| Crystal | Symmetry | Case | Functional | Remark | Cell volume per atom [Å^3/atom] | experimental value |
|---|---|---|---|---|---|---|
| FeIn2 | Fmmm, No. 69 | - | SevenNet-l3i5 (machine-learned potential) | not the ground state | 19.6 | - |
| AlO3Ti | R-3, No. 148 | ε_biax = -0.5% in the (0001) plane | MACE-MPA-0 (machine-learned potential) | - | 9.6 | - |
| Ba2GeO6Ti | Fm-3m, No. 225 | - | r²SCAN | - | 12.3 | - |
| ordered Cd0.8Hg0.2S0.2Se0.8 | R3m, No. 160 | ε_biax = +1.6% in the (0001) plane | r2SCAN+D4+SOC | - | 28.3 | - |
| Cs2K3RbS2Se3Te | P1, No. 1 | - | r²SCAN | - | 39.4 | - |
| AlCuTe4Zn2 | I-42m, No. 121 | - | r²SCAN | - | 28.0 | - |
| S2Sr | I4/mcm, No. 140 | - | rMS-RPBEl | - | 25.1 | - |
| BaSrScNbO6 | Cm | - | r²SCAN | - | 13.6 | - |
| Rb2CaThO4 | P2/m | - | r²SCAN | - | 18.4 | - |
| CuHg2InSe4 | I-42m, No. 121 | - | HSE | - | 27.0 | - |
| RhTaZn2 | P4mm, No. 99 | - | LDA | - | 14.2 | - |
| L21 Co2GaMn | - | under uniaxial strain of -0.8% in the [110] direction | MACE-MPA-0 (machine-learned potential) | - | 11.8 | - |
| AsHg2I2 | P-1, No. 2 | external pressure of 4 GPa | rVV10 | - | 30.0 | - |
| Mg3Rh4Zr | P4/mmm, No. 123 | - | r2SCAN+rVV10 | - | 15.3 | - |
| F6MgW | Fm-3m, No. 225 | - | rSCAN | - | 15.1 | - |
| CsGaF4 | P4/mmm | - | GGA-PBEsol | - | 16.2 | - |
| GeSr2 | Fm-3m, No. 225 | under uniaxial strain of -0.5% in the [111] direction | r²SCAN | - | 37.2 | unstrained GeSr2 (Pnma): volume 33.67 Å³/atom (diffraction) |
| Be2P2Sr | I4/mmm, No. 139 | - | r²SCAN | - | 16.9 | - |
| AgCd2GaTe4 | I-42m | -0.5% biaxial strain in the (001) plane | HSE | - | 33.0 | - |
| TiCu3 | Pm-3m | - | r²SCAN | - | 13.1 | - |
| ordered Mg0.25Cd0.5Hg0.25Te | Pm, No. 6 | external pressure of 4 GPa | GGA-PBEsol | - | 31.3 | - |
| Ir3Te8 | R-3 | - | GGA-PBEsol | - | 24.0 | - |
| MnZn12 | Im-3, No. 204 | - | r²SCAN | doubtful | 14.9 | - |
| HfNi2P2 | P-3m1, No. 164 | - | mBEEF | - | 13.9 | - |
| ordered In0.5Al0.5Pb | P4/mmm, No. 123 | - | HSE | doubtful: it relaxed to a cell whose proportions differ from the given one's by over 8% | 27.0 | - |
| ZnTe | F-43m | -1.5% biaxial strain in the (001) plane | PET-MAD-S 1.6 (machine-learned potential) | - | 28.1 | unstrained ZnTe (F-43m): volume 28.22 Å³/atom (diffraction) |
| ordered Cd0.2Hg0.6Zn0.2Se | Imm2, No. 44 | external pressure of 8 GPa | GGA-PBEsol | - | 24.4 | - |
| Sc4InN5 | I4/m | - | r²SCAN | - | 11.6 | - |
| AgCo2Ni3 | P4/mmm, No. 123 | ε_biax = -0.75% in the (001) plane | r²SCAN | - | 11.7 | - |
| Ag5Sn | R32 | +3.6% biaxial strain in the (10-10) plane | r2SCAN+D3(BJ)-ATM | - | 18.6 | - |
| MgSnN2 | I-42d | - | GGA-PBEsol | - | 14.0 | - |
| MgS | R3m, No. 160 | - | SG4 | - | 22.4 | MgS (Fm-3m): volume 17.61 Å³/atom (diffraction) |